Simulation summary

Formula, Symmetry, Case, Theory, Remark, Result, experimental value
intermetallic BaSrSn, F-43m, -, DFT (PBEsol), doubtful: the gap is so narrow that the bands may be inverted, hole effective mass (harmonic mean over directions) 0.480 m0, -
Ni2AlGa, P4/mmm, -, DFT (PBEsol), -, computed band-gap energy 0.00 eV, -
In4NP2Sb, P-4m2, -, HSE03, -, softest optical mode frequency at q = 0 (negative if unstable) 40.00 cm^-1, -
SnTiSe2Te2, P3m1, -, rVV10, -, elastic constant C33 34.50 GPa; elastic constant C44 4.68 GPa; νH 0.351, -
Ru3Zn2Ge, P2/m, -, r2SCAN+SOC, -, computed band-gap energy 0.00 eV, -
K3LiO2 (potassium lithium oxide), Ibam, -, r2SCAN meta-GGA, -, heat of formation -1.28 eV/atom, -
Ag2ZnSnS4, I-42m, +1.5% biaxial strain in the (001) plane, r2SCAN meta-GGA, without LO-TO splitting, top zone-centre optical mode 329 cm^-1, -
ScGaAl2N4 (scandium gallium aluminum nitride), P3m1, -0.5% uniaxial strain along [0001], DFT (PBEsol), -, strain energy per atom 0.213 meV atom⁻¹; uniaxial stress (tension positive) -1.168 GPa, -
zinc-blende GaN, F-43m, -, r2SCAN+D3(BJ), -, computed band-gap energy 2.30 eV, band gap 3.28 eV
Ba2Ni2SnSbGe4, Amm2, on the lattice of Ba2Pt2SnSbGe4, HSE06 hybrid DFT, -, density of electronic states g(E) within roughly 0.2 eV on either side of the Fermi level 0.323 states/eV per atom, -
SrGeSO6, P312, -, DFT (PBEsol), without LO-TO splitting, top zone-centre optical mode 777 cm^-1, -
MgZnO2, P-4m2, -1% biaxial strain in the (001) plane, PET-OMat-S (machine-learned potential), -, average volume per atom 12.2 Å³ per atom, -
PdAuSb2 (palladium gold antimonide), P-3m1, -, DFT (PBEsol), -, computed band-gap energy 0.00 eV, -
intermetallic AuCd5, P-62m, -, r2SCAN meta-GGA, -, density of electronic states g(E) within roughly 0.2 eV on either side of the Fermi level 0.199 states/eV per atom, -
Ga7AlSe8 (gallium aluminum selenide), P3m1, -, r2SCAN+D3(BJ), without LO-TO splitting, top zone-centre optical mode 420 cm^-1, -
KInS (potassium indium sulfide), P21/m, +1% biaxial strain in the (001) plane, HISS+SOC, -, computed band-gap energy 1.59 eV, -